Calculated properties

Sc$_3$YLu$_2$O$_9$ (space group P3m1)
functional: r²SCAN
atomic volume: 12.1 Å³ per atom

Heusler AlRu$_2$Ti
functional: r²SCAN
elastic modulus C$_{44}$: 100.2 GPa
Poisson's ratio (Voigt–Reuss–Hill average): 0.307
aggregate compressional wave velocity V$_P$: 6.629 km/s
v$_t$ (polycrystal): 3.499 km/s
elastic Debye temperature θ$_D$: 484.3 K

orthorhombic silicon(IV) selenide, +1.5% (001) biaxial strain, out-of-plane dimension fixed
functional: CHGNet 0.3.0+D3(BJ) (machine-learned potential)
remark: without LO-TO splitting
highest optical phonon frequency at Γ: 415 cm⁻¹
experiment: unstrained SiSe2 (bulk chain structure of edge-sharing tetrahedra, Ibam): highest zone-centre phonon = 515 cm⁻¹ (Raman)

AlScP$_2$ (space group P3m1), pressurized to 4 GPa
functional: PET-OMAD-S (machine-learned potential)
atomic volume: 21.8 Å³ per atom